{"compound": "trigonal GaSbO4", "space_group": "P3_121, #152", "method": "DFT (PBEsol)", "theoretical direct band gap [eV]": 2.128}
{"compound": "CuCo2InO4", "space_group": "C2/m", "system": "-1% biaxial strain in the (001) plane", "method": "DFT (PBE)", "volume [Å^3/atom]": 11.1}
{"compound": "rhombohedral SnPb", "space_group": "R-3m, #166", "system": "(10-10) plane strained biaxially by -1.5%", "method": "DFT (PBE)", "frequency of the lowest Γ-point optical mode (negative values denote imaginary frequencies) [cm^-1]": 28.82}
{"compound": "trigonal Al5InN5P", "space_group": "P3m1, #156", "method": "DFT (r2SCAN)", "volume [Å^3/atom]": 12.6}
{"compound": "monoclinic ordered Cd0.5Zn0.5WO4", "space_group": "P2, #3", "method": "CHGNet 0.3.0 (machine-learned potential)", "frequency of the lowest Γ-point optical mode (negative values denote imaginary frequencies) [cm^-1]": 66.14}
{"compound": "orthorhombic ordered W0.25Mo0.75S2", "space_group": "Pmm2, #25", "system": "(010) plane strained biaxially by +2.4%", "method": "HSE06@PBE", "theoretical bandgap [eV]": 1.08}
{"compound": "LaLuO3", "space_group": "P3m1", "method": "SCAN", "remark": "doubtful", "m_e* [mₑ]": 1.43}
{"compound": "monoclinic In2ScYN4", "space_group": "P2/m, #10", "system": "under uniaxial strain of +1% in the [100] direction", "method": "DFT (PBEsol)", "total energy per atom referenced to zero strain [meV/atom]": 0.817, "uniaxial stress (+ tensile, − compressive) [GPa]": 2.322}
{"compound": "cubic WO3", "space_group": "Pm-3m, #221", "system": "(001) plane strained biaxially by -1.5%", "method": "BLYP", "total energy per atom referenced to zero strain [meV/atom]": 12.94, "average in-plane stress (tensile positive) [GPa]": -9.978}
{"compound": "rocksalt ScN", "method": "DFT (PBEsol)", "ΔH_f [eV per atom]": -2.11, "expt.": "formation enthalpy -285 kJ/mol (298 K)"}
{"compound": "otavite (CdCO3)", "method": "PBEsol+D3", "volume [Å^3/atom]": 11.2, "expt.": "volume 11.39 Å³/atom (diffraction)"}
{"compound": "orthorhombic tridymite (SiO2)", "space_group": "C222_1, #20", "method": "DFT (r2SCAN)", "m_e* [mₑ]": 0.55, "expt.": "SiO2 (amorphous): electron mass 0.5 m_e (film, tunnelling effective mass, thermally grown thin oxide, Fowler-Nordheim tunnelling)"}
{"compound": "MnPtCo6", "space_group": "P4/mmm", "system": "+2.25% shear strain between [001] and [100]", "method": "DFT (PBEsol)", "remark": "not the ground state", "magnetic moment [μB per atom]": 1.45}
{"compound": "SnVSe4", "system": "two-dimensional structure, +0.5% in-plane uniaxial strain perpendicular to the shortest lattice vector", "method": "DFT (PBEsol)", "resulting in-plane strain in the transverse direction [%]": -0.111}
{"compound": "tetragonal Tl2MnBa2O6", "space_group": "I4/mmm, #139", "method": "PBE+U", "maximum local spin moment [Bohr magnetons]": 4.140}
{"compound": "FeCo5", "space_group": "P2/m", "method": "DFT (PBEsol)", "mean density of states in a window of roughly ±0.2 eV centred on E_F [states/eV per atom]": 1.039, "spin polarization P close to the Fermi level [%]": -65.14, "maximum local spin moment [Bohr magnetons]": 2.436}